r²SCAN predicts that RuKCs2F6 (Fm-3m, no. 225) has a field gradient Vzz (Cs) of 1.54 ×10²¹ V/m², a field gradient's asymmetry (Cs) of 0.00, a quadrupole coupling size (Cs) of 0.127 MHz, a highest NQR line (Cs) of 0.027 MHz, a field gradient Vzz (K) of -0.43 ×10²¹ V/m² and a field gradient's asymmetry (K) of 0.00.
r²SCAN gives Ga2LiNaSi4O12 (C2, no. 5) a nearest neighbours (Si–O) of 1.60 Å, a nearest neighbours (Ga–O) of 1.90 Å, a nearest neighbours (Li–O) of 2.04 Å and a nearest neighbours (Na–O) of 2.33 Å.
r²SCAN gives Sc4GeN3 (P63/mmc, no. 194) a unscreened plasma energy of free electrons of 3.37 eV, a least unscreened plasma energy over polarisations of 1.44 eV, a lowest plasmon of 13.61 eV, a plasmonic quality −ε1/ε2 at 633 nm of 0.31, a sunlight absorbed by an opaque piece of 51 % and a daylight through a 10 nm film of 53 %.
In experiments on K2B6H6 (Fm-3m), the volume is 12.33 Å³/atom (diffraction). r²SCAN gives potassium hexahydro-closo-hexaborate (K2B6H6) (Fm-3m, no. 225) a volume of 12.1 Å³ per atom.